First-principles data

- tetragonal FeRuAl2 in I4/mmm: r2SCAN volume 12.8 Å³ per atom
- tetragonal NaMg2AgP in P4/nmm: r2SCAN+rVV10, from the optical spectrum plasma energy of the free electrons 2.99 eV
- orthorhombic Li2SiS3 in Cmc21: r2SCAN volume 19.6 Å³ per atom
- orthorhombic ErSCl in Pmmn: r2SCAN+rVV10 static dielectric constant 10.1
- CdZn(OH)4 in P-3m1: r2SCAN+rVV10 electron effective mass 0.35 electron masses
- trigonal SrHg2P2 in P-3m1: HSE06 calculated band gap 0.00 eV
- tetragonal LiMo2Al5 in P4/mmm: r2SCAN highest vibration at Γ, without the longitudinal shift 519 cm⁻¹, lowest optical vibration 153 cm⁻¹, root-mean-square frequency of the vibrations 304 cm⁻¹
- cubic TaMo in Pm-3m: r2SCAN magnetic moment 0.00 μB per atom
- NaOH·H2O in Cc: r2SCAN volume 9.0 Å³ per atom
- cubic PtGa6Si2O9 in Fm-3m, gap: G0W0: the Bethe-Salpeter equation (on r2SCAN's bands) binding energy of the lowest singlet exciton by the Bethe-Salpeter equation 0.169 eV, height of the first bright exciton above the lowest singlet 20 meV, separation of the lowest singlet from the first that isn't dark 20 meV, total oscillator strength of the first bright exciton 0.52 per nm³, best-polarised oscillator strength of the first bright exciton 0.5 per nm³, height of the lowest singlet exciton above the lowest triplet 43.6 meV
- tetragonal CsInSiS4 in I-4: r2SCAN+rVV10 density 3.28 g/cm³, cohesive energy 3.96 eV/atom
- hexagonal KP4O6Cl in P6/mmm: HSE06 calculated least direct gap 4.72 eV
- CaSc2S4 in Pnma: r2SCAN calculated least direct gap 1.44 eV
- orthorhombic Rh2BiAs in Pmn21: PBEsol calculated band gap 0.00 eV
- rhombohedral AcScO3 in R-3c: r2SCAN magnetic moment 0.00 μB per atom
- NbSi2P4H in P63/mmc: r2SCAN+rVV10 lowest optical vibration at Γ 20 cm⁻¹, highest vibration at Γ, with the longitudinal shift 1097 cm⁻¹
- tetragonal BaAg2TiS4 in I-42m: r2SCAN+rVV10 density 4.64 g/cm³, energy above competing phases 26 meV/atom, cohesive energy 4.47 eV/atom
- cubic Pd2As in Fm-3m: PBEsol volume 16.5 Å³ per atom; vs observed: Pd2As (Cmc21): volume 14.98 Å³/atom (diffraction)
- cubic PdPb2 in Fm-3m: PBE volume 26.5 Å³ per atom; vs observed: PdPb2 (I4/mcm): volume 22.95 Å³/atom (diffraction)
- tetragonal CsLiMnS2 in I-4m2: HSE06 calculated band gap 3.46 eV
- monoclinic TaOI2 in C2/m: rev-vdW-DF2 magnetic moment 0.00 μB per atom
- cubic Li4Ba3SrF12 in Im-3m: r2SCAN electronic permittivity by r2SCAN 2.46
- orthorhombic SrCaPt2 in Amm2: PBEsol formation energy -0.73 eV per atom
- tetragonal Mg2Ir5B2As in P4/mbm: r2SCAN volume 13.1 Å³ per atom